Simulation summary

Task: estimate the DFT-PBEsol result for MnHgSSe (P3m1) (at 2 GPa).
Answer: lattice parameter along the a axis 4.097 Å, cell parameter along the c axis 6.646 Å, density 6.301 g/cc, ⟨d_NN⟩ 2.420 Å, shortest S–neighbor distance in the first coordination shell 2.324 Å and maximum distance from S to its first-shell neighbors 2.536 Å

Q: What does WC give for Ti2ZrBa3O9 (P4mm) (under biaxial strain of +2% in the (001) plane, other dimensions fixed)?
A: The computed E_g is 1.71 eV.

Task: estimate the PBE0@PBE result for Ga4NP3 (P-4m2).
Answer: computed E_g 1.92 eV

Q: What does PBE+D3(BJ) give for NbMo3S7Se (P3m1) (at 4 GPa)?
A: The (V − V_0)/V_0 is -5.827 %.

Task: estimate the SevenNet-l3i5 (machine-learned potential) result for rock-salt InSe (Fm-3m).
Answer: volume 26.1 A^3/atom

Q: What does SevenNet-0 (machine-learned potential) give for Ca2WN2 (C2/m) (+3% biaxial strain in the (100) plane)?
A: The volume is 17.4 A^3/atom.

Q: What does PW91 give for PbRuTi (P-62m) (at 2 GPa) (remark: doubtful: it relaxed to a cell whose proportions differ from the given one's by over 8%)?
A: The volume is 19.1 A^3/atom.

Task: estimate the SevenNet-l3i5 (machine-learned potential) result for HfZr2O6 (I4/mmm).
Answer: formation energy per atom -3.34 eV atom⁻¹

Q: What does DFT-PBEsol give for Sc2O3 (P42/mcm)?
A: The volume is 12.9 A^3/atom.
Experimentally, Sc2O3 (Ia-3) has a volume of 11.96 Å³/atom (diffraction).

Q: What does r²SCAN+rVV10 give for SnGeSeTe (Pmc21) (+1% biaxial strain in the (100) plane)?
A: The m_e* is 0.25 m0.

Task: estimate the DFT-PBE result for FePd3 (Pm-3m) (same cell size and shape as Ni3Fe).
Answer: Debye characteristic temperature from elastic data 528.3 K

Q: What does DFT-PBE give for NiRuGe2 (P4/mmm) ((001) plane strained biaxially by -1.5%) (remark: without LO-TO splitting)?
A: The highest Γ-point phonon frequency is 243 cm⁻¹.